Computed values

[PET-MAD-S 1.6 (machine-learned potential)] WC-type tungsten mononitride: volume per atom = 10.1 Å³/atom [experimental value: volume 10.23 Å³/atom (diffraction)]
[rev-vdW-DF2] PtAg5(110) surface (P4/mmm), 8.0-Å-thick slab: WF = 4.74 eV
[DFT (r2SCAN)] silver lanthanum double molybdate (I-4): volume per atom = 13.9 Å³/atom
[r2SCAN+rVV10] GeBi2Te4 (R-3m), point defect Y_Bi, 12.5% Y doping: lattice constant a = 4.332 Å, lattice parameter c = 42.14 Å, ⟨d⟩ from the doped site to its 6 NNs = 3.089 Å, relative change in mean atomic volume = 0.352 %
[HSE06+D3(BJ)] vanadium(IV) selenide (Cmcm): net spin moment = 0.33 μB/atom
[DFT (r2SCAN)] antiperovskite MgCo3C, point defect Pb_Mg, 1 of 8 replaced: spin polarisation of the electronic states near the Fermi level = -25.89 %, largest single-site spin moment (m_max) = 1.096 μB
[AM05] Ta3Zn2N (P4_132), point defect Zr_Ta, 1 of 12 replaced (remark: doubtful: it includes the strain energy of another functional's geometry): substitution energy E_sub = -0.25 eV
[DFT (r2SCAN)] La2FeAlC (P4/mmm): lattice constant a = 5.443 Å, lattice parameter c = 3.740 Å, density = 5.585 g cm⁻³, mean nearest-neighbor separation = 2.497 Å, mean bond length at the Al site for 8-fold coordination = 3.302 Å
[MS1] Ti5S4 (I4/m): DOS near E_F (about ±0.2 eV) = 0.760 states/eV per atom
[HSE03] BaSrIn(110) surface (F-43m), 8.6-Å-thick slab: WF = 2.66 eV
[hybrid DFT (HSE06)] Mg2SnZnO4 (Pm), point defect Bi_Sn, 1 of 4 replaced: substitution energy E_sub = 1.69 eV
[DFT (PBEsol)] iron hemiboride (I4/mcm), point defect Pd_Fe, 1 of 16 replaced: DOS near E_F (about ±0.4 eV) = 0.814 states/eV per atom, spin polarisation of the electronic states near the Fermi level = -11.50 %, cell spin magnetic moment = 25.85 μB, largest single-site spin moment (m_max) = 1.928 μB
[PET-OMat-S (machine-learned potential)] SrLaIr (P3m1), Ce substituting for La, 1 in 9: substitution energy E_sub = 0.17 eV
[hybrid DFT (HSE06)] SiC2N4 (Pn-3m): lattice constant a = 6.636 Å, density = 1.229 g cm⁻³, mean nearest-neighbor separation = 1.267 Å, mean bond length at the Si site for 4-fold coordination = 1.674 Å
[DFT (r2SCAN)] YAg5 (F-43m), point defect In_Ag (6-fold site), 1 of 20 replaced: DOS near E_F (about ±0.4 eV) = 0.439 states/eV per atom
[DFT (r2SCAN)] Pt5Ag6 (Cm), point defect Pd_Pt (next to 8 Ag and 4 Pt), 1 of 15 replaced: DOS near E_F (about ±0.4 eV) = 0.491 states/eV per atom
[hybrid DFT (HSE06)] Hf4Zr2CO2 (C2/m): DOS near E_F (about ±0.4 eV) = 0.505 states/eV per atom, G_Hill = 74.18 GPa, isotropic Young's modulus in the Voigt–Reuss–Hill (VRH) scheme = 195.2 GPa, Zr6CO2–Hf6CO2 mixing energy (P-31m endmembers as reference) = -3.141 meV/atom, Poisson's ratio (Voigt–Reuss–Hill average) = 0.316, polycrystalline longitudinal sound velocity = 5.005 km/s
[DFT (PBEsol)] Rh3CoGa4(110) surface (P4/mmm), 6.3-Å-thick slab: specific surface energy = 1.58 J/m2
[DFT (PBEsol)] fluorite-type cobalt disilicide, point defect Be_Si, 1 of 32 replaced (remark: doubtful): substitution energy E_sub = 1.22 eV
[DFT (PBEsol)] TaNb2Mn3(110) surface (P4/mmm), 8.6-Å-thick slab: WF = 4.63 eV
[SevenNet-0 (machine-learned potential)] In2GaTe2Se (I4mm): G_Hill = 10.75 GPa, isotropic Young's modulus in the Voigt–Reuss–Hill (VRH) scheme = 28.84 GPa, second-order elastic constant C11 = 60.37 GPa, second-order elastic constant C12 = 35.86 GPa, second-order elastic constant C13 = 23.12 GPa, second-order elastic constant C33 = 26.40 GPa
[DFT (r2SCAN)] CsAgPbF6 (P312), point defect Ga_Pb, 16.7% Ga doping: lattice constant a = 6.044 Å, lattice parameter c = 6.236 Å, ⟨d⟩ from the doped site to its 6 NNs = 1.906 Å, relative change in mean atomic volume = -2.707 %
[PET-OMat-S (machine-learned potential)] V3P(110) surface (I-4), 13.1-Å-thick slab: specific surface energy = 2.16 J/m2
[r2SCAN+SOC] BeAg2SiS4 (I-4), point defect B_Si, 1 of 5 replaced: substitution energy E_sub = 1.96 eV
[DFT (r2SCAN)] MgLuAlO4 (R3m): volume per atom = 11.5 Å³/atom
[EAM (force field)] Cu6Al(11-20) surface (R-3m), 5.2-Å-thick slab: specific surface energy = 1.40 J/m2
[DFT (PBEsol)] Zr2CoGa3, (10-10) film, about 9 Å thick (on the ordered crystal's own axes), with Al for the outermost Ga: DOS near E_F (about ±0.2 eV) = 0.904 states/eV per atom
[DFT (r2SCAN)] Ba3O (Cmme): DOS near E_F (about ±0.2 eV) = 1.054 states/eV per atom
[DFT (PBEsol)] Cu3Ga3SiSe8 (P-4), Mn substituting for Cu (site 2 of 2), 1 in 6: cell spin magnetic moment = 4.077 μB, largest single-site spin moment (m_max) = 3.691 μB
[GAM] HPbSeBr (C2/m), point defect Te_Br, 1 of 6 replaced (remark: doubtful: it includes the strain energy of another functional's geometry): substitution energy E_sub = 2.25 eV
[PBEsol+DMFT] MnFeNi2 (P4/mmm): largest long-lived d-shell local moment in the paramagnetic state = 3.252 μB, maximum instantaneous local moment of a d shell = 3.486 μB
[PBEsol+SOC] AuCuGa2O4 (P-6m2), point defect Ni_Cu, 1 of 4 replaced: cell spin magnetic moment = 0.975 μB, largest single-site spin moment (m_max) = 0.674 μB, largest orbital moment magnitude on any atom = 0.239 μB